Calculated properties

Task: estimate the DFT (r2SCAN) result for BaSrPt2Pb6 [Amm2].
Answer: average DOS within approximately ±0.4 eV of the Fermi level 0.378 states/eV per atom, G_Hill 9.83 GPa, polycrystalline Young's modulus (Hill) 27.86 GPa, Poisson's ratio ν_H in the Hill approximation 0.417, isotropic aggregate V_P 2.580 km s⁻¹ and transverse wave speed c_T in a polycrystalline solid 0.973 km s⁻¹

Task: estimate the hybrid DFT (HSE06) result for YBiC3N6 [R3c].
Answer: computed band gap E_g 3.94 eV

Q: What does HSE12s give for a (110) slab of ZrCo₂Al [Fm3̄m] (10.6 Å thin film) (remark: doubtful)?
A: The electron work function is 3.90 eV.

Q: What does DFT (r2SCAN) give for Y₂Sc₂BiTe₃ [Cmmm]?
A: The average distance between Y and its 6 nearest neighbours is 3.040 angstrom.

Task: estimate the DFT-PBEsol result for As substituting for S (next to 3 Sc and 3 Y) in YSc3C2S2 [P3m1] (12.5% As).
Answer: average DOS within approximately ±0.4 eV of the Fermi level 0.203 states/eV per atom

Q: What does DFT-PBEsol give for ZnReF₆ [R3̄]?
A: The G_Hill is 21.90 GPa, the polycrystalline Young's modulus (Hill) is 50.01 GPa, the elastic stiffness coefficient c11 is 44.77 GPa, the elastic stiffness coefficient c12 is -4.95 GPa, the elastic stiffness coefficient c13 is 23.43 GPa and the elastic stiffness coefficient c33 is 68.68 GPa.

Q: What does DFT-PBEsol give for a (101̄0) slab of Hf₃C₂N [P3̄m1] (8.4 Å thin film)?
A: The surface energy γ is 4.18 J/m^2.

Task: estimate the DFT-PBEsol result for MgV₂O₄ [I4₁/amd] (remark: not the ground state).
Answer: average DOS within approximately ±0.4 eV of the Fermi level 0.649 states/eV per atom, electron spin polarization in an energy window around E_F 72.26 % and maximum site-projected spin moment 1.495 Bohr magnetons
When MgV2O4 (I41/amd) is measured, the ordered moment is 0.7 μB (for V, neutron diffraction).